DFT results

## γ-Si₃N₄
PBEsol results
remark: without LO-TO splitting
highest Γ-point phonon frequency: 954 cm^-1
measured: Si3N4 (P63/m): highest zone-centre phonon 1047 cm⁻¹ (Raman)

## Hg7S3SeTe3 (R3m)
Stillinger-Weber (force field) results
remark: without LO-TO splitting
highest Γ-point phonon frequency: 331 cm^-1

## V₂Pb (No. 139)
LDA results
remark: without LO-TO splitting
highest Γ-point phonon frequency: 263 cm^-1

## InGaAsSb (No. 115)
HSE06 results
remark: without LO-TO splitting
highest Γ-point phonon frequency: 243 cm^-1

## NaLiV₂S₄ (No. 164)
PBEsol results
remark: without LO-TO splitting
highest Γ-point phonon frequency: 461 cm^-1

## Sc2C (P-3m1)
HSE06+D3(BJ) results
remark: without LO-TO splitting
highest Γ-point phonon frequency: 503 cm^-1

## Ba2Ag2SeTeF2 (P4mm), +1.5% biaxial strain in the (100) plane
r2SCAN results
remark: without LO-TO splitting
highest Γ-point phonon frequency: 251 cm^-1

## Ir7Zn (Fm-3m)
HSE06 results
remark: without LO-TO splitting
highest Γ-point phonon frequency: 214 cm^-1

## CdIn₂S₄ (No. 121)
PBEsol results
remark: without LO-TO splitting
highest Γ-point phonon frequency: 322 cm^-1
measured: CdIn2S4 (spinel, Fd-3m): highest zone-centre phonon 366 cm⁻¹ (300 K, A1g, Raman)

## CsAlSe₃ (No. 9), (001)-plane biaxial strain: -0.8%
B3LYP results
remark: without LO-TO splitting
highest Γ-point phonon frequency: 392 cm^-1

## Ti₄RhCu₃ (No. 99)
PBEsol results
remark: without LO-TO splitting
highest Γ-point phonon frequency: 303 cm^-1

## C (No. 227), under +1.12% shear between [001] and [110]
GFN1-xTB (tight binding) results
remark: without LO-TO splitting
highest Γ-point phonon frequency: 1331 cm^-1
measured: unstrained C (diamond, Fd-3m): highest zone-centre phonon 1332 cm⁻¹ (single crystal, T2g, Raman)